First-principles data

| Compound | Space group | System | Functional | Remark | Result | measured |
|---|---|---|---|---|---|---|
| CuAu-type NaBi | - | neutral native bismuth interstitial (Biᵢ), 32-site supercell | DFT (r2SCAN) | - | average DOS within approximately ±0.4 eV of the Fermi level 0.338 states/eV per atom | - |
| ordered K₀.₅Na₁.₅TeO₃ | P3̄ | - | DFT (PBEsol) | doubtful: the cell and its end members may not have kept one structure | mixing energy relative to K₂TeO₃ and Na₂TeO₃ in the P3̄ structure 17.93 meV/atom | - |
| ordered Sn₀.₅Ge₀.₅Te | C2/m | (112̄0) face, thickness t = 4.3 Å | DFT-LDA | - | ionization potential 4.50 eV | - |
| Hf3ZrN4 | Pm-3m | Sn substituting for Zr, 1 in 4 | DFT (PBE) | - | average DOS within approximately ±0.4 eV of the Fermi level 0.315 states/eV per atom | - |
| MnCoNi₆ | P4/mmm | - | DFT (PBE) | - | average DOS within approximately ±0.4 eV of the Fermi level 1.170 states/eV per atom; spin polarization near EF -50.58 %; maximum local spin moment 3.296 Bohr magnetons | - |
| indium(II) sulfide | P6₃/mmc | indium-site zinc (Zn_In), 1 of 16 replaced | PBE+D3(BJ) | - | lattice parameter a 3.871 Å; lattice constant c 15.89 Å; average distance from the dopant site to its 4 nearest neighbors 2.430 Å; ΔV/V (per-atom volumes) -1.696 % | - |
| bismuth selenide iodide | Pnma | - | PET-MAD-S 1.6 (machine-learned potential) | - | volume 35.0 Å³/atom | volume 32.34 Å³/atom (293 K, diffraction) |
| ordered Cd₀.₂₅Zn₀.₇₅O | P3m1 | (112̄0) face, thickness t = 6.7 Å | DFT (PBE) | - | electron affinity (EA) 4.80 eV | - |